| formula | space group | functional | result | experiment |
|---|---|---|---|---|
| CaMgPoTe | I212121 | HSEsol | calculated direct gap Eg^dir 2.87 eV; ρ 4.23 g/cc; E_compound − E_competing phases 168 meV/atom | - |
| Ti2NiCu | Pmmn | DFT (PBE) | net magnetic moment μ 0.0 μB/atom | - |
| UNF2 | Cmcm | the learned potential PET-OMATPES, at its own relaxed structure and not DFT's | mean atomic volume of the MLFF-optimized structure 13.14 Å³/atom; ML-potential energy of formation for structures optimised with the same potential -3.048 eV atom⁻¹; machine-learned force field energy above the hull of competing phases at MLFF-optimised geometries 17 meV/atom | - |
| CuKO2 | Cmcm | r2SCAN+U | ρ 3.24 g/cc | - |
| HBO | I4_1md | r2SCAN meta-GGA | average volume per atom 7 Å³/atom | - |
| Fe4Sr4O11 | Pmm2 | r2SCAN meta-GGA | average volume per atom 12 Å³/atom | Fe4Sr4O11 (Cmmm): volume 12.17 Å³/atom (diffraction) |
| In2SiS4 | I-4 | r2SCAN meta-GGA | net magnetic moment μ 0.0 μB/atom | - |
| NbTa2CaO6 | Immm | r2SCAN meta-GGA | net magnetic moment μ 0.0 μB/atom | - |
| LuPtAl | P-62m | DFT (PBE) | enthalpy of formation -1.1 eV atom⁻¹ | - |
| MoNbB4 | P6/mmm | DFT (PBE) | net magnetic moment μ 0.0 μB/atom | - |
| TlTeS2 | C2 | DFT (PBE) | average volume per atom 29 Å³/atom | - |
| RuSr2NaO6 | P2_1/c | DFT (PBE) | enthalpy of formation -1.8 eV atom⁻¹ | - |